Task: estimate the mBJ result for Tl2GaAl2N5 in I-4m2 (on the lattice of In2GaAl2N5).
Answer: calculated smallest direct gap 0.579 eV

Q: What does DFT-LDA give for C28H16N2 in C2/c (P = 1.5 GPa)?
A: The volume is 9 Å³/atom.
Measurements on C28H16N2 (C2/c) at ambient pressure find a volume of 10.38 Å³/atom (190 K, diffraction).

Q: What does r2SCAN meta-GGA give for Ba3FeSn2O9 in P-3m1 (under uniaxial strain of +1.6% in the [11-20] direction)?
A: The density of states within about 0.4 eV of the Fermi level is 0.116 states/eV per atom, the spin polarisation near the Fermi level is 75.62 %, the largest spin moment on one atom is 3.519 μB, the energy relative to the unstrained cell is 2.133 meV/atom and the uniaxial stress, positive in tension is 3.390 GPa.

Q: What does PBEsol+DMFT give for PbMnCdF6 in P312?
A: The calculated band gap is 4.8 eV.

Q: What does PET-OMAD-S+D3(BJ) (machine-learned potential) give for Sr2SnO4 in P42/ncm (+0.5% uniaxial strain along [001])?
A: The energy relative to the unstrained cell is 0.166 meV/atom and the uniaxial stress, positive in tension is 0.753 GPa.

Q: What does SevenNet-0 (machine-learned potential) give for scheelite-type BaWO4?
A: The volume is 18 Å³/atom.

Task: estimate the r2SCAN+rVV10 result for RuOCl2 in Immm (P = 6 GPa).
Answer: calculated band gap 0.0 eV

Q: What does HISS give for TiRh4Zn2Ge in P4/mmm (P4/mmm order with 67% unlike pairs)?
A: The density of states within about 0.4 eV of the Fermi level is 0.235 states/eV per atom.

Task: estimate the optB86b-vdW result for Y5HfN6 in C2/m.
Answer: density of states within about 0.4 eV of the Fermi level 0.125 states/eV per atom

Q: What does DFT-LDA give for C14H24Ge2 in C2/m (remark: doubtful)?
A: The hole mass (harmonic mean over directions) is 7.332 m_e.

Task: estimate the HSE06 hybrid DFT result for La2TaNbO8 in C2 ((100)-plane biaxial strain: +0.8%).
Answer: longest distance from O to its first shell of neighbours 1.925 Å

Task: estimate the HSE06 hybrid DFT result for Y4NiGa3 in Imm2.
Answer: density of states within about 0.2 eV of the Fermi level 0.613 states/eV per atom

Task: estimate the r2SCAN+rVV10 result for PtW2Te3Se3 in R3.
Answer: density 8.971 g/cm³, mean distance to the nearest neighbour 2.582 Å, lattice constant a 6.407 Å, lattice constant c 18.47 Å and mean distance from the W site to its 6 nearest neighbours 2.652 Å

Task: estimate the PBEsol+D3(BJ) result for C26H12Cl4GaS14 in P21/m.
Answer: calculated band gap 0.0 eV

Task: estimate the r2SCAN meta-GGA result for FePt2Ni in P4/mmm ((001)-plane biaxial strain: +0.75%).
Answer: density of states within about 0.2 eV of the Fermi level 0.578 states/eV per atom, mean Fermi velocity 4.332 10⁵ m/s, spin polarisation near the Fermi level -54.52 %, largest spin moment on one atom 3.503 μB, energy relative to the unstrained cell 1.342 meV/atom and mean in-plane stress, positive in tension 2.195 GPa

Task: estimate the HSE06+D3 result for C4H12CuN2O4 in P21/c (at 0.5 GPa).
Answer: largest spin moment on one atom 0.691 μB

Q: What does LAK give for TaFe6Cd in P4/mmm?
A: The density of states within about 0.2 eV of the Fermi level is 0.614 states/eV per atom, the spin polarisation near the Fermi level is -31.95 % and the largest spin moment on one atom is 2.629 μB.

Task: estimate the r2SCAN meta-GGA result for Sc6Cu4AlIn in Pmmm.
Answer: density 5.021 g/cm³ and mean distance to the nearest neighbour 2.831 Å

Task: estimate the DFT (PBEsol) result for BeCd4Se5 in I-4.
Answer: volume 25 Å³/atom

Q: What does HSE06@PBE give for rhombohedral Ba2BiTaO6 (uniaxially strained by -2.4% along [11-20], zero transverse strain) (remark: doubtful: the cells may differ in a second way, such as a distortion that only some of them made, so their differences needn't come from the stated change)?
A: The calculated smallest direct gap is 3.544 eV.
Experiment gives Ba2BiTaO6 (R-3) a band gap of 3.2 eV (film, 40 nm, optical absorption).

Task: estimate the HSE06 hybrid DFT result for Ca2Rh in I4/mcm.
Answer: energy of formation -0.4 eV/atom

Task: estimate the SCAN result for MgCd3Se2Te2 in Cmmm (remark: doubtful: it includes the strain energy of another functional's geometry).
Answer: energy of formation -0.6 eV/atom

Task: estimate the SCAN result for InSiP in R3m.
Answer: volume 23 Å³/atom

Task: estimate the rev-vdW-DF2 result for Hf2STe3 in C2/m ((100)-plane biaxial strain: +1%).
Answer: volume 30 Å³/atom

Task: estimate the GLLB-SC result for Hf2SnS2Se4 in P3m1 (P = 2 GPa).
Answer: mean electron mass 0.45 m_e

Q: What does optPBE-vdW give for Co2Cu5 in R-3m?
A: The density of states within about 0.2 eV of the Fermi level is 0.489 states/eV per atom, the spin polarisation near the Fermi level is -36.26 % and the largest spin moment on one atom is 1.612 μB.

Task: estimate the DFT (PBEsol) result for Sc6FeAg2 in Amm2 ((010) biaxial strain, ε∥ = +1.6%, ε⊥ = 0).
Answer: density of states within about 0.2 eV of the Fermi level 1.639 states/eV per atom, energy relative to the unstrained cell 4.956 meV/atom and mean in-plane stress, positive in tension 2.370 GPa

Task: estimate the r2SCAN meta-GGA result for WAl5 in R32 ((10-10)-plane biaxial strain: -1%).
Answer: calculated band gap 0.0 eV

Task: estimate the HSE06 hybrid DFT result for CdHg3Mg4S2Se6 in Cm (uniaxially strained by +2% along [010], zero transverse strain).
Answer: mean distance to the nearest neighbour 2.578 Å, shortest distance from S to its first shell of neighbours 2.463 Å and longest distance from S to its first shell of neighbours 2.611 Å

Q: What does SG4 give for Zn7Al in Fm-3m?
A: The volume is 15 Å³/atom.

Task: estimate the r2SCAN meta-GGA result for ZrVSi2O7 in C2 (ferromagnetic order).
Answer: lattice constant a 6.548 Å, lattice constant b 8.507 Å, lattice constant c 4.730 Å, density 3.999 g/cm³, mean distance to the nearest neighbour 1.711 Å and β of the conventional cell 102.0 °

Q: What does rev-vdW-DF2 give for OF2 in Pnma (P = 2 GPa)?
A: The volume is 12 Å³/atom.